CHGNet 0.3.0 (machine-learned potential) run on zinc-blende InP finished: volume per atom = 26.4 Å3/atom [experiment: volume = 25.27 Å³/atom (diffraction)]
MACE-MPA-0 (machine-learned potential) run on GaAl₂P₂Sb in P3m1 finished: volume per atom = 23.4 Å3/atom
DFT (PBE) run on Al₂NP in R3m, (0001)-plane biaxial strain: +0.75% finished: volume per atom = 15.5 Å3/atom
DFT (PBEsol) run on CrB in Cmcm finished: volume per atom = 8.1 Å3/atom [experiment: volume = 8.55 Å³/atom (diffraction)]
rev-vdW-DF2 run on ordered W₀.₇₅Mo₀.₂₅Te₂ in Pmm2, (010)-plane biaxial strain: +3% finished: volume per atom = 26.6 Å3/atom
DFT (PBE) run on matlockite-type BaFBr finished: volume per atom = 26.1 Å3/atom [experiment: volume = 25.20 Å³/atom (diffraction)]
LDA+SOC run on simple cubic Sb, at 2 gigapascals finished: volume per atom = 27.5 Å3/atom [experiment: Sb (Pm-3m) at ambient pressure: volume = 31.55 Å³/atom (diffraction)]
CHGNet 0.3.0 (machine-learned potential) run on GaAl2Sb2As in Imm2 finished: volume per atom = 27.5 Å3/atom
DFT (PBE) run on In7GaP6As2 in Pm finished: volume per atom = 26.7 Å3/atom
DFT (PBEsol) run on CsCl-type ZnRh finished: volume per atom = 13.2 Å3/atom
DFT (PBEsol) run on rock-salt AgF in Fm3̄m finished: volume per atom = 14.6 Å3/atom [experiment: volume = 14.89 Å³/atom (diffraction)]
RPBE run on LiAs in P212121, at 3 GPa finished: volume per atom = 18.1 Å3/atom [experiment: LiAs (P21/c) at ambient pressure: volume = 18.01 Å³/atom (diffraction)]